First-principles data

1. orthorhombic CdMg3S2Te2 (space group Cmm2, No. 35): rSCAN energy of mixing from Mg3CdTe4 and Mg3CdS4 in the P-43m structure 48.52 meV/atom
2. Ti4Co7Ni (space group P2/m): HSE06 hybrid DFT density of states within about 0.4 eV of the Fermi level 0.880 states/eV per atom
3. monoclinic CaWO4 (calcium tungsten oxide) (space group P2/c, No. 13), (100) in-plane biaxial strain of +0.8%: vdW-DF-cx theoretical band gap 3.2 eV
4. orthorhombic CN2Nb2W (space group Amm2, No. 38): GGA-PBEsol formation energy -0.9 eV/atom
5. tetragonal BGa3N2P2 (space group P-4m2, No. 115), lattice fixed to that of Al3BN2P2: HSE06 hybrid DFT lowest optical phonon at the zone centre (negative if imaginary) 123.7 cm⁻¹
6. tetragonal Cs4TlF5 (cesium thallium fluoride) (space group I4, No. 79): r2SCAN meta-GGA lattice constant a 9.288 Å, lattice constant c 6.035 Å, density 5.301 g/cm³, mean distance to the nearest neighbour 2.783 Å
7. tetragonal Ga2MgN4Si (space group I-42m, No. 121): DFT-LDA (remark: doubtful: it includes the strain energy of another functional's geometry) formation energy -1.1 eV/atom
8. cubic Al-Pd-Ni-In compound AlPdNiIn (space group F-43m, No. 216): r2SCAN meta-GGA (remark: doubtful: two programs disagree under PBEsol) electron-phonon coupling constant λ 0.555
9. AlGaO2 (space group Cc): r2SCAN meta-GGA volume 15 Å³/atom
10. trigonal NiWTe (nickel tungsten telluride) (space group P3m1, No. 156): rVV10 lowest optical phonon at the zone centre (negative if imaginary) 96.95 cm⁻¹
11. hexagonal KGaSi (potassium gallium silicide) (space group P63/mmc, No. 194): GGA-PBEsol lowest optical phonon at the zone centre (negative if imaginary) 50.19 cm⁻¹
12. tetragonal BaCuFP (space group P4/nmm, No. 129), lattice fixed to that of BaMnPF: GGA-PBEsol density of states within about 0.2 eV of the Fermi level 0.482 states/eV per atom
13. monoclinic Pd-Cu compound PdCu2 (space group C2/m, No. 12), +1.2% axial strain in the [100] direction: r2SCAN meta-GGA longest distance from Cu to its first shell of neighbours 2.674 Å, mean transverse strain -0.512 %
14. tetragonal H2SeSr2 (space group I4/mmm, No. 139), strained +4.5% in shear between [110] and [001]: GGA-PBEsol lowest optical phonon at the zone centre (negative if imaginary) 88.84 cm⁻¹, mean electronic relative permittivity 5.238, long-wavelength refractive index (mean over directions) 2.289
15. ZrTi2CuIn2 (space group I4/mmm): r2SCAN meta-GGA lowest optical phonon at the zone centre (negative if imaginary) 57.38 cm⁻¹
16. rhombohedral ordered Mg0.2Cd0.8Se (space group R3m, No. 160), +2.4% biaxial strain in (0001), no Poisson relaxation: r²SCAN+D3(BJ)-ATM energy relative to the unstrained cell 11.62 meV/atom, mean in-plane stress, positive in tension 2.636 GPa
17. rhombohedral GaAlO3 (gallium aluminum oxide) (space group R3m, No. 160), under 1 GPa pressure: PET-MAD-S 1.6+D3(BJ) (machine-learned potential) mean lattice thermal conductivity at 300 K 6.403 W/(m K), lattice thermal conductivity across the c axis at 300 K 5.665 W/(m K), lattice thermal conductivity along the c axis at 300 K 7.879 W/(m K), mean lattice thermal conductivity at 300 K with a single isotope of each element 6.425 W/(m K)
18. trigonal Cd3S4Se2Sn3 (space group P3m1, No. 156): r2SCAN meta-GGA (remark: without LO-TO splitting) highest zone-center phonon 249 cm-1
19. In2Te3 (space group R-3c): PET-MAD-S 1.6 (machine-learned potential) volume 33 Å³/atom [experiment: In2Te3 (F-43m): volume 35.18 Å³/atom (diffraction)]
20. tetragonal BaBi2Ca2OSr (space group I4mm, No. 107): vdW-DF3-opt2 volume 30 Å³/atom
21. monoclinic AgAlSe2SiTe2 (space group C2, No. 5): PET-OMAD-S (machine-learned potential) volume 27 Å³/atom
22. cubic Li3Sb, strained +1.2% in shear between [110] and [001]: HSE06 hybrid DFT lowest optical phonon at the zone centre (negative if imaginary) 163.5 cm⁻¹
23. AuZn5 (space group P-62m), -0.5% biaxial strain in the (0001) plane: r2SCAN meta-GGA strain normal to the (0001) plane 0.429 %
24. LiGaSTe (space group Cc): GGA-PBEsol formation energy -0.8 eV/atom